* FeCo4 (#87): r2SCAN shear modulus G 110 GPa, elastic modulus 279 GPa
* geikielite (MgTiO3): an optimally tuned hybrid (PBE-based) calculated difference between the minimum direct gap and the fundamental gap with the optimally tuned hybrid functional 0.02 eV, tuned short-range exact-exchange mixing parameter 25.3 %, Wannier spread Ω of the orbital used for tuning 1.00 Å²
* (100) LiBa2ZnFeN3 surface (#9): r2SCAN E_surf 0.62 J m-2
* (001) Sc2TiN3 surface (#139): r2SCAN E_surf 1.29 J m-2
* CrS (#194): r2SCAN bulk modulus B0 89 GPa
* ordered In0.75Al0.25P (#121): AFQMC on cohesion (with the RPA's size correction) cohesive energy from auxiliary-field quantum Monte Carlo 3.624 eV per atom, correlation share of E_coh 45 %
* CaNiGa2 (#63): r2SCAN calculated bandgap 0.00 eV
* (10-10) TiTa2Fe8Al surface (#156): r2SCAN E_surf 2.57 J m-2
* rock-salt MgS (Fm-3m): the RPA on the volume (on r2SCAN's orbitals) V0 (RPA) 17.35 Å3/atom; vs measured: volume = 17.61 Å³/atom (diffraction)
* (111) A15 Mo3Ir surface: LDA E_surf 3.36 J m-2
* chalcopyrite AgInTe2: r2SCAN+rVV10 cell volume per atom 33.4 Å3/atom; vs measured: volume = 33.02 Å³/atom (diffraction)
* TaMoO5 (#15): r2SCAN+U shear modulus G 92 GPa, elastic modulus 240 GPa
* Cs2CuMnCl6 (#139): r2SCAN bulk modulus B0 24 GPa
* Eu3CdO (#221): HSE06 B (HSE06) 40 GPa, HSE06 shear modulus G 24 GPa, E (HSE06) 61 GPa
* Sr5B4TeO14 (#128): r2SCAN E_f -2.77 eV per atom
* Ba5Hg (#12): r2SCAN (remark: the magnetic order is undecided) maximum magnetic moment on an individual atom 0.12 μB, spontaneous magnetization 0.00 T, magnitude of the spin polarisation P at the Fermi energy 0.00 %
* Ti4NbTe8 (#8): r2SCAN+rVV10 shear modulus G 34 GPa, elastic modulus 82 GPa
* pyrochlore Y2Mn2O7: HSE06 E_f -2.67 eV per atom
* (131) Ca5P8 surface (#12): r2SCAN ionisation energy 4.37 eV
* (100) PbPo surface (#225): r2SCAN+rVV10 ionisation energy 4.61 eV
* W2B3 (#44): r2SCAN shear modulus G 242 GPa, elastic modulus 587 GPa
* HfZr5N6 (#193): PBEsol E_f -1.94 eV per atom
* double perovskite Ba2YSbO6: G0W0@r2SCAN calculated difference between the direct and fundamental G0W0 band gaps without excitonic effects 0.00 eV
* BaGe2O5 (#64): derived from the RPA on formation and cohesion (on r2SCAN's orbitals) E_form(RPA) normalised by the number of O atoms -3.69 eV